First-principles data

- Ba$_2$ZnSe$_3$ [Pnma]: r²SCAN volume 30 Å³ per atom
- Ba$_2$ZnAs$_2$ [Ibam]: HSE calculated band gap 1.2 eV
- Sc$_2$Ti$_2$N$_3$ [C2/m]: anisotropic Eliashberg theory in r2SCAN superconducting temperature by anisotropic Eliashberg theory in r2SCAN, with any correction for spin-orbit coupling 1.1 K
- defect chalcopyrite HgAl$_2$S$_4$: r²SCAN least Grüneisen parameter of a zone-centre line above 50 cm⁻¹ 0.17, highest zone-centre line's Grüneisen parameter 1.01, highest zone-centre line's slope with pressure 10.49 cm⁻¹ per GPa, highest vibration at Γ, without the longitudinal shift 452 cm⁻¹, highest Raman-active line's slope with pressure 10.49 cm⁻¹ per GPa, bulk modulus under hydrostatic pressure 44 GPa
- AlVO$_3$ [R-3]: r²SCAN (remark: the magnetic order is undecided) largest atomic moment 1.46 μB, magnetisation 0.00 T
- kesterite Ag$_2$ZnSnTe$_4$: r²SCAN density 5.87 g/cm³, energy above competing phases -11 meV/atom, cohesive energy 2.72 eV/atom
- h-YInO$_3$: DD-r2SCANH with spin-orbit coupling calculated band gap 4.6 eV [experiment: band gap 3.8 eV (powder, diffuse reflectance edge)]
- YInSn$_2$ [Cmmm]: r²SCAN energy of formation -0.4 eV per atom
- MgAl2O4 spinel [Fd-3m], temperature: 300: r²SCAN lattice thermal conductivity in its best direction at 300 K by the Boltzmann equation in r2SCAN 35.79 W/(m K), mean lattice thermal conductivity with one isotope of each element at 300 K by the Boltzmann equation in r2SCAN 36.24 W/(m K), share of the heat-carrying phonons' scattering that is by four-phonon collisions at 300 K by the Boltzmann equation in r2SCAN 2.7 %, free path beyond which half of the heat is carried at 300 K by the Boltzmann equation in r2SCAN 87.1 nm, lattice thermal conductivity along a at 300 K by the Boltzmann equation in r2SCAN 35.79 W/(m K), lattice thermal conductivity along b at 300 K by the Boltzmann equation in r2SCAN 35.79 W/(m K) [experiment: thermal conductivity 15.1 W/(m K) (spinel, ceramic)]
- Sc$_2$TiPt$_3$ [Immm]: r²SCAN volume 18 Å³ per atom
- Mg$_4$Ag$_2$In$_5$ [P2/m]: r²SCAN net moment 0.0 μB per atom
- Ca3SnSe4 [R-3m]: r²SCAN density 4.32 g/cm³, energy above competing phases 36 meV/atom, cohesive energy 4.27 eV/atom
- SrLa$_3$Te$_4$ [Cmmm]: GGA-PBEsol volume 33 Å³ per atom
- CuAlP2S6 [R3]: HSE calculated band gap 3.2 eV
- koechlinite (Bi$_2$MoO$_6$): r2SCANh energy of formation -1.7 eV per atom
- Pd$_2$AgAl [P4/mmm]: r2SCAN with the coupling to phonons Sommerfeld coefficient γ in r2SCAN 3.15 mJ/(mol K²)
- YScO$_3$ [P6$_3$cm]: r²SCAN calculated band gap 3.7 eV [experiment: YScO3 (phase not stated): band gap 5.8 eV (film, co-sputtered on Ge)]
- Zn$_2$Al$_2$S$_5$ [C2], temperature: 300, bands: hse06, carriers: electrons, doping: 19: phonons at Γ and the response to a field (r2SCAN) static permittivity, as AMSET was given it 7.8, polar phonon's effective energy 41 meV
- Ba$_2$O(SO$_4$) [C2/m]: r2SCAN0 volume 18 Å³ per atom
- NaTbO$_2$ [I4$_1$/amd]: r²SCAN volume 14 Å³ per atom
- BiTaO$_4$ [Pnna]: HSE net moment 0.0 μB per atom
- Rb$_2$MgGeTe$_4$ [I-42m]: r2SCAN+rVV10 lattice thermal conductivity along a at 300 K by the Boltzmann equation in r2SCAN 0.82 W/(m K), lattice thermal conductivity along b at 300 K by the Boltzmann equation in r2SCAN 0.82 W/(m K), lattice thermal conductivity along c at 300 K by the Boltzmann equation in r2SCAN 1.70 W/(m K), free path beyond which half of the heat is carried at 300 K by the Boltzmann equation in r2SCAN 12.2 nm, mean lattice thermal conductivity with one isotope of each element at 300 K by the Boltzmann equation in r2SCAN 1.13 W/(m K), share of the heat-carrying phonons' scattering that is by four-phonon collisions at 300 K by the Boltzmann equation in r2SCAN 10.7 %
- BaZnS$_2$ [Pnma]: r2SCAN+rVV10 net moment 0.0 μB per atom
- ordered In$_{0.5}$Al$_{0.5}$N [Pna2$_1$]: r2SCAN+rVV10 energy of formation -0.9 eV per atom